Computed values

## tetragonal Heusler Rh<sub>2</sub>FeSn
optB88-vdW results
unit cell dimension a: 4.143 Å
lattice constant c: 7.086 Å
experiment: a = 4.15, c = 6.912 Å (tetragonally distorted Heusler, 293 K)

## marcasite-type ruthenium diarsenide
LAK results
unit cell dimension a: 5.493 Å
b-axis lattice constant: 6.302 Å
lattice constant c: 3.042 Å
experiment: a = 5.41, b = 6.17 Å (on the paper's own axes)